Calculated properties

Q: What does r2SCAN meta-GGA give for a (110)-oriented film of TiNaCs2Cl6 (about 11 Å thick, with Br for the outermost Cl)?
A: The calculated bandgap is 0.3 eV.

Task: estimate the r2SCAN meta-GGA result for NiMoTiHf (#216).
Answer: length of lattice vector a 6.302 Å

Task: estimate the rVV10 result for a neutral Tl vacancy defect (next to 3 Cl and 1 S) in Tl3SCl (#12) (30-atom cell, from the pure elements).
Answer: formation enthalpy 1.0 eV

Q: What does HSE06 hybrid DFT give for the (11-20) face of Gd2CCl (#166) (3.6 Å film)?
A: The density of states within about 0.2 eV of the Fermi energy is 0.480 states/eV per atom, the electron spin polarization in an energy window around EF is 88.47 % and the largest on-site spin moment is 7.000 μ_B.

Task: estimate the HSE06 hybrid DFT result for the (010) face of BiMnCuSe3 (#11) (7.9 Å film) (remark: not the ground state).
Answer: electron affinity 4.0 eV

Task: estimate the vdW-DF2 result for a Fe-for-Ru substitution in RuLaSbO6 (#149) (1 in 6).
Answer: net μ_spin per cell 12 μ_B and largest on-site spin moment 1.591 μ_B

Task: estimate the HISS result for Zn substituting for Co in Mg2CrCo3S8 (R-3m) (1 in 6) (remark: not the ground state; doubtful).
Answer: calculated maximum gap around the Fermi energy 1.656 eV

Task: estimate the DFT-LDA result for Zn substituting for Al (next to 1 As and 3 P) in Al4PAsSb2 (R3m) (1 in 16).
Answer: calculated maximum gap around the Fermi energy 0.691 eV and calculated HOMO-LUMO gap 0.000 eV

Q: What does DFT-LDA give for Cu3Pt3Co (#160)?
A: The density of states within about 0.2 eV of the Fermi energy is 0.948 states/eV per atom, the electron spin polarization in an energy window around EF is -26.94 % and the largest on-site spin moment is 1.518 μ_B.

Task: estimate the r2SCAN+rVV10 result for Fe substituting for Ga (6-fold site) in β-Ga2O3 (C2/m) (1 in 16).
Answer: net μ_spin per cell 5 μ_B and largest on-site spin moment 4.047 μ_B

Task: estimate the r2SCAN meta-GGA result for a Zr-for-Hf substitution in V3Ta2Hf2C7 (#166) (25% Zr).
Answer: length of lattice vector a 3.117 Å, c 52.91 Å, average distance from the dopant site to its 6 nearest neighbors 2.300 Å and volumetric strain based on volume per atom 0.352 %

Task: estimate the PBEsol+D3(BJ) result for a two-dimensional structure of ordered GaTe0.5Se0.5 (#12) (3 layers).
Answer: hole effective mass (harmonic mean over directions) 1.794 m0

Q: What does r2SCAN meta-GGA give for Ru2CoNb3Si3 (#38)?
A: The density of states within about 0.4 eV of the Fermi energy is 0.689 states/eV per atom.

Q: What does HSE06 hybrid DFT give for the (110) face of Cd2BeO3 (#36) (15.0 Å film)?
A: The ionization energy is 6.1 eV.

Task: estimate the DFT-LDA result for a neutral Y vacancy (site 1 of 2) in Y2H2BrI3 (P3m1) (32-atom cell, from the pure elements) (remark: doubtful: it includes the strain energy of another functional's geometry).
Answer: formation enthalpy 8.9 eV

Task: estimate the HSE06 hybrid DFT result for a neutral Hf-on-vanadium antisite in VTi2Hf2N5 (#166) (40-atom cell).
Answer: density of states within about 0.4 eV of the Fermi energy 0.310 states/eV per atom

Task: estimate the r2SCAN-L result for a Zr-for-Y substitution (17-fold site) in Ga8Ag3Y3 (#12) (1 in 6).
Answer: density of states within about 0.4 eV of the Fermi energy 0.332 states/eV per atom

Q: What does GGA-PBEsol give for the (010) face of WYN3 (#12) (7.1 Å film)?
A: The electron affinity is 3.9 eV.

Task: estimate the HSE06 hybrid DFT result for the (11-20) face of ZnLaAsN (#160) (4.0 Å film) (remark: doubtful: it includes the strain energy of another functional's geometry).
Answer: surface energy per unit area 0.7 J m⁻²

Task: estimate the r2SCAN meta-GGA result for AlNaP2S6 (#43).
Answer: length of lattice vector a 8.200 Å, lattice constant b 11.03 Å and c 20.86 Å
When it is measured, a = 8.04, b = 10.945, c = 20.88 Å (on the paper's own axes).

Q: What does r2SCAN-L give for the neutral Ge self-interstitial in Zn4Rh2GeSi (#187) (32-atom cell, from the pure elements) (remark: doubtful: it includes the strain energy of another functional's geometry)?
A: The formation enthalpy is 2.2 eV.

Task: estimate the GGA-PBEsol result for the (010) face of Pd2Se3 (#60) (13.0 Å film).
Answer: work function 5.4 eV

Q: What does HSE06 hybrid DFT give for Zr3PAs (#63)?
A: The density of states within about 0.4 eV of the Fermi energy is 0.401 states/eV per atom.

Task: estimate the HSE06 hybrid DFT result for the (110) face of Mn4CrNb5 (#123) (8.6 Å film).
Answer: magnetization M 0.7 μB/atom

Task: estimate the SevenNet-0 (machine-learned potential) result for Cu2YbLiP2 (#164).
Answer: volume 15 Å3/atom

Task: estimate the HSE06 hybrid DFT result for Y substituting for Ca in CaAgGe2 (Pnma) (1 in 8).
Answer: density of states within about 0.4 eV of the Fermi energy 0.212 states/eV per atom

Task: estimate the PBEsol+DMFT result for Pt substituting for Rh in BaRhSbO6 (P312) (1 in 6).
Answer: largest persistent d-electron local moment in the paramagnet 1.404 μ_B and largest instantaneous d-shell magnetic moment 1.903 μ_B

Q: What does r2SCAN meta-GGA give for a neutral Mg vacancy defect (next to 4 Te) in ordered MgS0.25Te0.75 (#25) (32-atom cell)?
A: The net μ_spin per cell is 2 μ_B and the largest on-site spin moment is 0.284 μ_B.

Q: What does mBEEF give for Cu substituting for Si in B20 NiSi (P213) (1 in 16)?
A: The density of states within about 0.4 eV of the Fermi energy is 0.299 states/eV per atom.

Task: estimate the rev-vdW-DF2 result for a Sb-for-Se substitution in Pt2TiS5Se (#156) (1 in 4) (remark: doubtful: it includes the strain energy of another functional's geometry).
Answer: substitutional energy 1.6 eV

Task: estimate the rev-vdW-DF2 result for a sheet of GeBiSbTe4 (Pm) (1 layer) (remark: doubtful).
Answer: ionization energy 5.4 eV

Task: estimate the WC result for UHg2 (P6/mmm).
Answer: magnetization M 1.1 μB/atom